DFT results

DFT-PBE run on Sr-åkermanite (MgO7Si2Sr2) in P-421m finished: atomic volume = 14.2 Å³/atom; vs experimental value: volume = 13.81 Å³/atom (293 K, diffraction)
r2SCAN0 run on monoclinic Cu2S3Sn finished: computed energy band gap = 1.70 eV